[hybrid DFT (HSE06)] trigonal Hf6C in P-31m: formation energy = -0.29 eV per atom
[DFT (LDA)] rhombohedral CdSe in R-3m (remark: without LO-TO splitting): highest zone-center phonon frequency = 203 cm⁻¹
[PET-MAD-S 1.6 (machine-learned potential)] SrBi2O6 in P-31m, +3% biaxial strain in the (10-10) plane: lowest optical phonon at the zone centre (negative if imaginary) = 72.96 cm⁻¹
[DFT (r2SCAN)] tetragonal MgAg2SiSe4 in I-42m (remark: without LO-TO splitting): highest zone-center phonon frequency = 411 cm⁻¹
[DFT (PBEsol)] CaIrRh in Imma: longitudinal speed of sound in a polycrystal = 4.838 km/s, transverse speed of sound in a polycrystal = 2.477 km/s, elastic Debye temperature = 319.1 K
[DFT (r2SCAN)] tetragonal Ba2MgCrO6 in I4/mmm, on the lattice of Sr2MgCrO6 (remark: without LO-TO splitting): highest zone-center phonon frequency = 793 cm⁻¹
[DFT (r2SCAN)] hexagonal Ca2SrBr6 in P-62m: formation energy = -2.38 eV per atom
[GAM] monoclinic Ca4Pt in P2/m: formation energy = -0.24 eV per atom
[r2SCAN0] orthorhombic RbNa2AuO2 in Pnnm: calculated band gap = 4.46 eV
[DFT (PBEsol)] Ti2Au in I4/mmm: elastic constant C13 = 139.3 GPa, elastic constant C33 = 178.2 GPa, elastic constant C44 = 97.96 GPa, Poisson's ratio (Hill average) = 0.334, longitudinal speed of sound in a polycrystal = 4.793 km/s, transverse speed of sound in a polycrystal = 2.391 km/s
[DFT (LDA)] orthorhombic VRh in Cmmm: volume = 12.9 Å³ per atom [experimental value: VRh (P4/mmm): volume = 13.58 Å³/atom (diffraction)]
[hybrid DFT (HSE06)] monoclinic Ba3SrAg4Se6 in Cm, -1% biaxial strain in the (100) plane: lowest optical phonon at the zone centre (negative if imaginary) = 38.54 cm⁻¹
[DFT (r2SCAN)] orthorhombic Ir2RhAl3 in Cmmm, +2% biaxial strain in the (001) plane: density of states within about 0.2 eV of the Fermi level = 0.361 states/eV per atom, energy relative to the unstrained cell = 13.45 meV/atom, mean in-plane stress, positive in tension = 7.653 GPa
[DFT (r2SCAN)] Heusler YPd2Sn, at 2.5 GPa (remark: doubtful): electron-phonon coupling constant λ = 1.746 [experimental value: YPd2Sn (Fm-3m) at ambient pressure: electron–phonon coupling constant = 0.7 (polycrystal, by McMillan's formula, inverted McMillan formula from Tc and the Debye temperature)]
[mBEEF] monoclinic V3GaO8 in Cm: largest spin moment on one atom = 1.059 μB
[DFT (PBEsol)] trigonal Mg2Y2LuIn in P-3m1, +1.5% biaxial strain in the (0001) plane: volume = 26.0 Å³ per atom